{"formula": "tin(II) oxide", "sg": "Cmc2₁", "xc": "rev-vdW-DF2", "heat of formation [eV atom⁻¹]": -1.33, "measured": "SnO (P4/nmm): formation enthalpy = -285.8 kJ/mol (298 K)"}
{"formula": "Cs₂Cd₃N₂Se", "sg": "P6/mmm", "xc": "DFT (PBE)", "bulk modulus [GPa]": 21}
{"formula": "rhombohedral barium metatitanate", "xc": "SevenNet-l3i5+D3(BJ) (machine-learned potential)", "cell volume per atom [Å^3/atom]": 13.1, "measured": "volume = 12.85 Å³/atom (diffraction)"}
{"formula": "W₄Se₇Te", "sg": "Cm", "case": "[010] axis strained uniaxially by +0.8%", "xc": "GFN1-xTB (tight binding)", "remark": "doubtful", "electron band mass [m0]": 0.60}
{"formula": "Ge₃Si₃N₈", "sg": "Pm", "case": "ε_biax = +1.5% in the (100) plane", "xc": "PBE+D3(BJ)", "calculated lowest direct band-gap energy E_dir [eV]": 3.170}
{"formula": "lonsdaleite elemental silicon", "case": "[1-100] axis strained uniaxially by +1%", "xc": "modified Tersoff (force field)", "remark": "without LO-TO splitting", "highest-frequency Γ mode without LO–TO splitting [cm^-1]": 620, "measured": "unstrained Si (4-layer polytype, P63/mmc): highest zone-centre phonon = 516 cm⁻¹ (powder, Raman at room temperature)"}
{"formula": "Sr₂TiSnO₆", "sg": "I4/m", "xc": "DFT (PBE)", "calculated band gap Eg [eV]": 2.78}
{"formula": "SrCaSn₂O₆", "sg": "Fm-3m", "xc": "MACE-MPA-0 (machine-learned potential)", "remark": "without LO-TO splitting", "highest-frequency Γ mode without LO–TO splitting [cm^-1]": 799}
{"formula": "SiSn", "sg": "P63mc", "xc": "LAK", "cell volume per atom [Å^3/atom]": 28.4}
{"formula": "cubic Laves phase Au₂Pb", "case": "ε_biax = +1% in the (001) plane", "xc": "DFT (PBEsol)", "cell volume per atom [Å^3/atom]": 21.1, "measured": "unstrained Au2Pb (Fd-3m): volume = 20.75 Å³/atom (diffraction)"}
{"formula": "Pb₂BiNbO₆", "sg": "P4/mmm", "case": "external pressure of 6 GPa", "xc": "DFT (PBEsol)", "D(E) averaged from about 0.2 eV below to about 0.2 eV above EF [states/eV per atom]": 0.230}
{"formula": "BaAlS₂F", "sg": "P4/mmm", "xc": "DFT (LDA)", "shear modulus (VRH average) [GPa]": 59.99, "isotropic Young's modulus in the Voigt–Reuss–Hill (VRH) scheme [GPa]": 145.8, "elastic stiffness c11 [GPa]": 160.5, "elastic stiffness c12 [GPa]": 47.37, "elastic stiffness c13 [GPa]": 53.01, "elastic stiffness c33 [GPa]": 141.6}
{"formula": "Ba₃HfTi₂O₉", "sg": "P4mm", "case": "[001] axis strained uniaxially by -1%", "xc": "DFT (PBE)", "cell volume per atom [Å^3/atom]": 13.7}
{"formula": "anatase (titanium(IV) oxide)", "case": "ε_biax = +2% in the (001) plane", "xc": "DFT (PBEsol)", "calculated lowest direct band-gap energy E_dir [eV]": 2.338, "measured": "unstrained TiO2 (anatase, I41/amd): smallest direct gap = 3.98 eV (experiment quoted from earlier work)"}
{"formula": "anhydrous lithium hydroxide", "sg": "P4/nmm", "case": "(001) plane strained biaxially by +2%, remaining dimensions unchanged", "xc": "PBE+D3(BJ)", "harmonic mean of the directional hole effective masses [m0]": 1.851, "E(ε) − E(0) [meV atom⁻¹]": 1.212, "mean in-plane stress σ∥ (positive = tensile) [GPa]": 1.787}
{"formula": "lanthanum yttriate", "sg": "P3m1", "case": "(10-10) plane strained biaxially by +4.5%, remaining dimensions unchanged", "xc": "DFT (r2SCAN)", "calculated band gap Eg [eV]": 4.29}
{"formula": "HTiS2", "sg": "Cmcm", "xc": "PET-OMat-S (machine-learned potential)", "remark": "without LO-TO splitting", "highest-frequency Γ mode without LO–TO splitting [cm^-1]": 1057}
{"formula": "β-sodium tetrahydridoborate", "sg": "P4₂/nmc", "xc": "HSE06@PBE", "calculated band gap Eg [eV]": 7.40}
{"formula": "TaNbN₂", "sg": "P-6", "xc": "PET-MAD-S 1.6 (machine-learned potential)", "shear modulus (VRH average) [GPa]": 178.0, "isotropic Young's modulus in the Voigt–Reuss–Hill (VRH) scheme [GPa]": 440.8, "elastic stiffness c11 [GPa]": 493.6, "elastic stiffness c12 [GPa]": 202.1, "elastic stiffness c13 [GPa]": 128.2, "elastic stiffness c33 [GPa]": 623.3}
{"formula": "NbSiC₂", "sg": "P3m1", "xc": "DFT (PBEsol)", "frequency of the lowest Γ-point optical mode (negative values denote imaginary frequencies) [cm^-1]": 82.19}
{"formula": "PtRu₂GaAl₂", "sg": "Cmmm", "xc": "DFT (PBE)", "heat of formation [eV atom⁻¹]": -0.72}
{"formula": "thortveitite-type cadmium diarsenate", "case": "(001) plane strained biaxially by +1.5%, remaining dimensions unchanged", "xc": "DFT (PBE)", "average nearest-neighbor distance ⟨dNN⟩ [angstrom]": 1.826, "d_min(O–first shell) [angstrom]": 1.712, "d_max from O to its first coordination shell [angstrom]": 1.771}
{"formula": "L12 Pt₃Pb", "xc": "rVV10", "D(E) averaged from about 0.2 eV below to about 0.2 eV above EF [states/eV per atom]": 0.298}
{"formula": "Mn₂Cr₃FeO₈", "sg": "R-3m", "xc": "PBE+U", "calculated lowest unoccupied minus highest occupied band energy on the Brillouin-zone sampling grid (can exceed the band gap, 0 if smaller than 0.1 eV) [eV]": 2.22}
{"formula": "Sr2AlNbO6", "sg": "P4/mmm", "case": "+1.5% uniaxial strain along [100], other dimensions held", "xc": "mBJ", "remark": "doubtful", "electron band mass [m0]": 0.52}
{"formula": "Eu₃Ir₄Sn₄", "sg": "I-43m", "xc": "PBE+U", "magnetic moment [μB/atom]": 1.93}
{"formula": "titanium(III) oxyfluoride", "sg": "R-3m", "case": "ε_biax = +0.5% in the (0001) plane", "xc": "AM05", "calculated band gap Eg [eV]": 0.00}
{"formula": "Cd7S4Se3", "sg": "R3m", "xc": "DFT (PBEsol)", "harmonic mean of the directional hole effective masses [m0]": 0.266}
{"formula": "Mo₃Ru₃Co", "sg": "R3m", "case": "ε_biax = +3% in the (0001) plane", "xc": "DFT (PBEsol)", "strain along the (0001) plane normal [%]": -1.960}
{"formula": "fluorite-type germanium(IV) oxide", "xc": "DFT (PBEsol)", "heat of formation [eV atom⁻¹]": -1.13, "measured": "GeO2 (hexagonal, P3121): formation enthalpy = -132.2 kcal/mol (298 K)"}
{"formula": "cubic antiperovskite Na₃OCl", "case": "(001) plane strained biaxially by +2%, remaining dimensions unchanged", "xc": "DFT (r2SCAN)", "E(ε) − E(0) [meV atom⁻¹]": 4.031, "mean in-plane stress σ∥ (positive = tensile) [GPa]": 1.720}
{"formula": "tetragonal Nb₅Ge₃", "xc": "DFT (PBEsol)", "cell volume per atom [Å^3/atom]": 16.3}